Ga1 Sb1 (P4_2/mnm, no. 136)
functional: PBEsol
remark: doubtful: the gap is so narrow that the bands may be crossed or inverted
calculated minimum direct band gap: 0.054 eV
experimental value: Ga1 Sb1 (sphalerite, F-43m): band gap = 0.7 eV

KOsOCl4 (C2/m), sheet, 2 layers
functional: rVV10
energy of cleavage: 0.30 J/m2

Pt2 S3 (R-3m, no. 166)
functional: r2SCAN+rVV10
DOS near EF (about ±0.4 eV): 0.227 states/eV per atom

Bi2 Te3 (Cm, no. 8)
functional: r2SCAN+D3(BJ)
compression modulus: 28 GPa
experimental value: Bi2 Te3 (R-3m): bulk modulus = 28.1 GPa (powder, equation-of-state fit below 3.2 GPa)

Mn2IrAl (F-43m), (110) surface, 8.3 Å film
functional: LDA
DOS near EF (about ±0.2 eV): 1.041 states/eV per atom
spin polarization near the Fermi level: -38.81 %
maximum site-projected spin moment: 3.966 μ_B

SnPtS4 (P-3m1), Se substituting for S (site 1 of 4), 1 in 24
functional: PET-OMat-S+D3(BJ) (machine-learned potential)
substitution energy: 0.33 eV

Al2 Ga2 Ir3 Pt1 Zr4 (Imm2, no. 44)
functional: r2SCAN
average bond length from Ir to its 11 closest atoms: 2.893 angstrom

Ca1 Hf4 Zn5 (P4/mmm, no. 123)
functional: r2SCAN+SOC
DOS near EF (about ±0.2 eV): 0.334 states/eV per atom

Co5 Fe1 Pt6 (P4/mmm, no. 123), Mn dopant on a Co site (site 2 of 3), 20% Mn
functional: PBEsol
DOS near EF (about ±0.4 eV): 1.119 states/eV per atom
spin polarization near the Fermi level: -42.91 %
net spin magnetic moment per cell: 16.02 μ_B
maximum site-projected spin moment: 3.565 μ_B

(010) O8 Si1 Ti2 Zr1 surface (Cmmm, no. 65), 9.7 Å film
functional: PBEsol
electron affinity χ: 5.59 eV

NaAcTe2 (R-3m)
functional: r2SCAN
mean atomic volume: 37.1 Å³/atom

Ga3 La2 Rh4 Zn1 (P-4m2, no. 115), neutral Ga vacancy (4-fold site), 30-atom cell
functional: rev-vdW-DF2
remark: doubtful: the cell's symmetry or starting geometry may have kept it from a lower structure
DOS near EF (about ±0.4 eV): 0.494 states/eV per atom

Nb5Ru3 (Cmmm)
functional: r2SCAN
mean atomic volume: 16.2 Å³/atom

(110) Au1 Sb1 Te1 surface (C2/c, no. 15), 12.6 Å film
functional: r2SCAN
electron affinity χ: 4.42 eV

Cd3 Hg2 S6 Zn1 (P3m1, no. 156), P dopant on a S site (next to 4 Cd), 1 in 18
functional: DD-r2SCANH
calculated HOMO-LUMO gap: 0.000 eV

(001) rock-salt ThC surface, 7.9 Å film
functional: r2SCAN+SOC
specific surface energy: 0.99 J/m2